DFT results

Within rev-vdW-DF2, cinnabar (HgS) (P3221) (-3% biaxial strain in the (10-10) plane) is found to have an average volume per atom of 23.8 Å³/atom. In experiments on unstrained HgS (P3221), the volume is 23.55 Å³/atom (diffraction).
Zr3VC4 (Cmmm) was studied in HSE06, where its computed E_g equals 0.00 eV.
InTi5 (P-6m2) (under 10 GPa pressure) was studied in r2SCAN, where its minimum optical phonon frequency ω_min at the Γ point (imaginary modes negative) equals 64.64 cm^-1.
NbVCu2Ge4 (P4mm) was studied in OFR2, where its DOS near E_F (about ±0.2 eV) equals 0.287 states/eV per atom.
Within r2SCAN, W2Ti (Cmcm) is found to have a DOS near E_F (about ±0.2 eV) of 0.827 states/eV per atom.
GeS2 (I-42d) (+3% equibiaxial strain in (001), other strain components zero) was studied in HISS, where its computed minimum direct band gap equals 4.546 eV, its elastic strain energy equals 5.746 meV/atom and its average in-plane stress (tensile positive) equals 1.197 GPa.
Within PBEsol, Ti2TaWN4 (I4/mmm) is found to have an average volume per atom of 9.8 Å³/atom.
Within HSE06, wolframite-type NiMoO4 (P2/c) (+2% equibiaxial strain in (010), other strain components zero) (remark: not the ground state) is found to have a maximum local spin moment of 1.763 μB, an elastic strain energy of 9.907 meV/atom and an average in-plane stress (tensile positive) of 7.139 GPa. As measured, unstrained NiMoO4 (C2/m) has an ordered moment of 1.45 μB (for Ni, 1.5 K, neutron powder diffraction).
Within PBEsol, Sr2CdBi2 (Cmc2_1) is found to have a formation energy of -0.74 eV/atom.
TiS2 (C2/m) (on the lattice of ZrS2) was studied in r2SCAN+D3(BJ), where its computed minimum direct band gap equals 0.475 eV.
Within PBEsol, Na2MgZrTe4 (P2/m) is found to have an average volume per atom of 28.2 Å³/atom.
ZnHgO2 (C2/c) (-4.5% equibiaxial strain in (001)) was studied in PBEsol, where its minimum optical phonon frequency ω_min at the Γ point (imaginary modes negative) equals 42.44 cm^-1.
AgTlSe2 (R-3m) (+2.4% equibiaxial strain in (11-20), other strain components zero) was studied in WC, where its DOS near E_F (about ±0.2 eV) equals 0.689 states/eV per atom and its ⟨v_F⟩ equals 5.202 10⁵ m/s.
TiCu3S4 (P-43m) was studied in SOGGA, where its average volume per atom equals 19.0 Å³/atom.
Hf2Nb2C3N (Pmmm) was studied in PBEsol, where its formation energy equals -1.02 eV/atom.
CaLiAs (I4/mmm) was studied in HSE06, where its average volume per atom equals 21.9 Å³/atom.
Within HSE06, CaIrCoSi2 (I-4m2) is found to have an average volume per atom of 15.7 Å³/atom.
Within HSE06, SbCrF6 (R-3) (remark: doubtful: it relaxed to a cell whose proportions differ from the given one's by over 8%) is found to have a computed E_g of 4.35 eV.
BaSrNb4O12 (P2/m) was studied in HSE06, where its computed E_g equals 4.15 eV. Experiment gives Sr0.5Ba0.5Nb2O6 (tetragonal tungsten bronze, P4bm) a band gap of 3.26 eV (ceramic, spectroscopic ellipsometry).
Within GW (G₀W₀@HSE06), Zr2SiGeO8 (I-4m2) (+2% equibiaxial strain in (110)) is found to have a computed E_g of 7.04 eV.
Within PBEsol, ZrNbW4 (F-43m) is found to have a ħω_p (directional average) of 4.811 eV, a product of resistivity and electron mean free path, averaged over directions of 12.87 10⁻¹⁶ Ω m², a polycrystalline Poisson's ratio ν (Hill average) of 0.329, a polycrystalline longitudinal sound velocity of 5.067 km/s, a polycrystalline shear wave velocity of 2.561 km/s and an elastic-constant Debye temperature T_D of 328.4 K.
ZrPd2Ag (I4/mmm) was studied in PBEsol, where its formation energy equals -0.59 eV/atom.
V2WB6 (R-3m) was studied in r2SCAN, where its ρ_calc equals 7.975 g/cc, its average distance from each atom to its closest neighbor equals 1.928 Å, its lattice parameter along the a axis equals 5.225 Å, its c-axis length equals 9.261 Å and its mean distance d_avg of the 12 nearest atoms from the V site equals 2.325 Å.
RbCuTe (P-6m2) was studied in PBEsol, where its minimum optical phonon frequency ω_min at the Γ point (imaginary modes negative) equals 68.02 cm^-1.
Within r2SCAN+SOC, Sc6Bi2SbS3 (C2/m) is found to have a formation energy of -1.47 eV/atom.
Within PBEsol, o-HfO2 (Pca2_1) (+1% equibiaxial strain in (100)) is found to have a minimum optical phonon frequency ω_min at the Γ point (imaginary modes negative) of 115.5 cm^-1, an isotropic average of the lattice thermal conductivity tensor at room temperature of 10.30 W/(m·K) and a κ_l,avg (300 K, no isotope scattering) of 10.33 W/(m·K). When unstrained HfO2 (phase not stated) is measured, the thermal conductivity is 1.14 W/(m K) (298 to 698 K).
CsNbOBrCl3 (P1) was studied in r2SCAN, where its average volume per atom equals 29.2 Å³/atom.
Within TASK, LaTeF (P-6m2) is found to have a directionally averaged hole effective mass (harmonic mean) of 0.434 m_e.
PtClBr3 (Cc) was studied in r2SCAN+D3(BJ) (remark: without LO-TO splitting), where its ω_max(Γ) equals 342 cm^-1.
Al4PAs3 (P-4m2) was studied in GFN1-xTB (tight binding) (remark: without LO-TO splitting), where its ω_max(Γ) equals 408 cm^-1.
ScZnIn2 (P4/mmm) was studied in rMS-RPBEl, where its average volume per atom equals 20.7 Å³/atom.
Within PBEsol, SrTe3 (P4/mbm) (remark: doubtful: two programs disagree under PBEsol) is found to have a static relative permittivity of 55.1.